Simulation summary

| compound | space group | system | method | remark | result | experiment |
|---|---|---|---|---|---|---|
| Co8Ru4W2MoNb | I4mm | - | r2SCAN meta-GGA | - | lattice constant a 5.213 Å; lattice constant c 14.58 Å; density 12.01 g/cm³; mean distance to the nearest neighbour 2.538 Å; shortest distance from Nb to its first shell of neighbours 2.554 Å; longest distance from Nb to its first shell of neighbours 2.689 Å | - |
| Cu2NiFe | P4mm | - | GGA-PBEsol | - | lattice constant a 2.493 Å; lattice constant c 7.111 Å; density 9.077 g/cm³; mean distance to the nearest neighbour 2.471 Å | - |
| Ga2CdPtBa | I-4m2 | uniaxially strained by -2.25% along [110] | r2SCAN meta-GGA | - | lattice constant a 4.567 Å; density 8.438 g/cm³; mean distance to the nearest neighbour 2.811 Å; shortest distance from Ba to its first shell of neighbours 3.487 Å; longest distance from Ba to its first shell of neighbours 3.580 Å; mean transverse strain 0.960 % | - |
| TiBi2SrO6 | R3 | 6 GPa | HSE06 hybrid DFT | - | lattice constant a 5.834 Å; lattice constant c 14.21 Å; density 7.725 g/cm³; mean distance to the nearest neighbour 2.065 Å; shortest distance from Bi to its first shell of neighbours 2.197 Å; longest distance from Bi to its first shell of neighbours 2.411 Å | - |
| C27H22N2O | P-1 | 1 GPa | rVV10 | - | lattice constant a 7.106 Å; lattice constant b 10.23 Å; lattice constant c 12.57 Å; density 1.489 g/cm³; mean distance to the nearest neighbour 1.150 Å; shortest distance from C to its first shell of neighbours 1.082 Å | C27H22N2O (P-1): a = 7.498, b = 10.505, c = 12.782 Å (single crystal, 110 K, single-crystal X-ray diffraction, on the paper's own axes) |
| CoZrGe | Pnma | uniaxially strained by -1% along [010] | r2SCAN meta-GGA | - | lattice constant a 6.556 Å; lattice constant b 3.885 Å; lattice constant c 7.204 Å; density 8.066 g/cm³; mean distance to the nearest neighbour 2.494 Å; shortest distance from Zr to its first shell of neighbours 2.725 Å | - |
| Mg4SSe2Te | C222 | uniaxially strained by -0.8% along [001] | r2SCAN meta-GGA | - | lattice constant a 6.001 Å; lattice constant b 18.10 Å; lattice constant c 11.86 Å; density 3.208 g/cm³; mean distance to the nearest neighbour 2.537 Å; shortest distance from S to its first shell of neighbours 2.468 Å | - |
| Ca2TiO4 | P4122 | +1% uniaxial strain along [001] | HSE06 hybrid DFT | - | lattice constant a 6.542 Å; lattice constant c 8.890 Å; density 3.352 g/cm³; mean distance to the nearest neighbour 2.036 Å; shortest distance from Ca to its first shell of neighbours 2.228 Å; longest distance from Ca to its first shell of neighbours 2.370 Å | - |
| Co3Sc6AsP2 | C2 | 2.5 GPa | r2SCAN meta-GGA | - | lattice constant a 8.363 Å; lattice constant b 9.729 Å; lattice constant c 5.198 Å; density 4.928 g/cm³; mean distance to the nearest neighbour 2.505 Å; shortest distance from Sc to its first shell of neighbours 2.621 Å | - |
| Ni8Pd2CoMn | P-1 | under biaxial strain of +1.6% in the (001) plane | r2SCAN meta-GGA | - | lattice constant a 5.239 Å; lattice constant b 5.689 Å; lattice constant c 5.706 Å; density 9.258 g/cm³; mean distance to the nearest neighbour 2.470 Å; shortest distance from Pd to its first shell of neighbours 2.517 Å | - |
| C12H8AgN5O3 | C2 | 3 GPa | HSE06+D3 | - | lattice constant a 26.46 Å; lattice constant b 6.183 Å; lattice constant c 3.448 Å; density 2.242 g/cm³; mean distance to the nearest neighbour 1.190 Å; shortest distance from Ag to its first shell of neighbours 2.213 Å | - |
| Sb2Se2Te | R3m | - | HSE06+D3 | - | lattice constant a 4.089 Å; lattice constant c 29.55 Å; density 6.158 g/cm³; mean distance to the nearest neighbour 2.888 Å; shortest distance from Sb to its first shell of neighbours 2.795 Å; longest distance from Sb to its first shell of neighbours 2.997 Å | a = 4.112, c = 29.495 Å (diffraction) |
| Mo3S5Se | R3 | - | r2SCAN+rVV10 | - | lattice constant a 5.716 Å; lattice constant c 18.18 Å; density 5.104 g/cm³; mean distance to the nearest neighbour 2.357 Å | - |
| Fe3CoMn2 | C2/m | +1.6% biaxial strain in the (001) plane | GGA-PBEsol | doubtful | lattice constant a 7.920 Å; lattice constant b 3.489 Å; lattice constant c 4.890 Å; density 8.812 g/cm³; mean distance to the nearest neighbour 2.424 Å; shortest distance from Fe to its first shell of neighbours 2.430 Å | - |
| ordered AlAs0.8Sb0.2 | Imm2 | under biaxial strain of +3.6% in the (001) plane | HSE06 hybrid DFT | - | lattice constant a 4.228 Å; lattice constant b 21.16 Å; lattice constant c 5.564 Å; density 3.712 g/cm³; mean distance to the nearest neighbour 2.505 Å; shortest distance from Al to its first shell of neighbours 2.483 Å | - |
| Ni7Cr | Fm-3m | - | GGA-PBEsol | - | lattice constant a 6.967 Å; density 9.093 g/cm³; mean distance to the nearest neighbour 2.463 Å | - |